Co<sub>3</sub>Ge<sub>2</sub> (P-6m2)
functional: PET-OMat-S (machine-learned potential)
elastic constant C44: 52.67 GPa
Poisson's ratio (Hill average): 0.336
longitudinal speed of sound in a polycrystal: 5.348 km/s
transverse speed of sound in a polycrystal: 2.657 km/s
elastic Debye temperature: 377.5 K

ScSbSeTe<sub>2</sub>, atomically thin sheet, +0.5% uniaxial strain along a shortest lattice vector
functional: RPBE
remark: doubtful: the k-points may have missed a band edge, or a crossing of bands
ionization energy: 5.67 eV

Hf<sub>5</sub>ZrN<sub>6</sub> (P-6m2)
functional: PW91
density of states within about 0.4 eV of the Fermi level: 0.250 states/eV per atom

L12 NbRh<sub>3</sub>
functional: DFT (PBE)
bulk modulus: 254 GPa

Pb<sub>2</sub>STe (P4/nmm), at 3 GPa
functional: DFT-LDA
volume: 27.1 Å³ per atom

Ta<sub>2</sub>CrN<sub>3</sub> (P-62m), at 12 GPa
functional: PET-OMat-S (machine-learned potential)
volume: 10.4 Å³ per atom

LaScO<sub>3</sub> (lanthanum scandate) (C2/m), at 9 GPa
functional: DFT (PBE)
longest distance from O to its first shell of neighbours: 2.566 Å
change in volume: -6.785 %

Bi<sub>2</sub>SeTe<sub>2</sub>, atomically thin sheet, -1% uniaxial strain in its plane, at right angles to a shortest lattice vector
functional: DFT (PBE)
remark: doubtful: the k-points may have missed a band edge, or a crossing of bands
hole mass (harmonic mean over directions): 0.572 m_e

TaNbP<sub>2</sub> (Pmm2)
functional: PET-OMat-S (machine-learned potential)
bulk modulus: 195 GPa

SiGe (Cm), +2.4% uniaxial strain along [010]
functional: Tersoff (force field)
volume: 21.6 Å³ per atom

ZrNCl (zirconium nitride chloride), atomically thin sheet, +1.2% biaxial strain in its plane
functional: CHGNet 0.3.0 (machine-learned potential)
lowest optical phonon at the zone centre (negative if imaginary): 42.33 cm⁻¹

Hf<sub>4</sub>Ta<sub>2</sub>CN<sub>5</sub> (P-3m1)
functional: TPSS
density of states within about 0.4 eV of the Fermi level: 0.235 states/eV per atom

wurtzite ZnTe (P63mc)
functional: GW (G0W0@PBE)
calculated band gap: 2.30 eV
measured: ZnTe (P63mc): band gap = 2.3 eV (nanostructure, micro-photoluminescence of single nanowires at room temperature)

B<sub>6</sub>N<sub>3</sub>AsP<sub>2</sub> (Cm), +3% biaxial strain in the (001) plane, other dimensions held
functional: GFN1-xTB (tight binding)
energy relative to the unstrained cell: 27.93 meV/atom
mean in-plane stress, positive in tension: 15.48 GPa

BaNbMn<sub>4</sub>O<sub>8</sub> (P4/m)
functional: PBE+U
largest spin moment on one atom: 4.090 μB

Sn<sub>2</sub>Ge<sub>2</sub>SSe<sub>3</sub> (Pm)
functional: r2SCAN meta-GGA
electron effective mass: 0.38 electron masses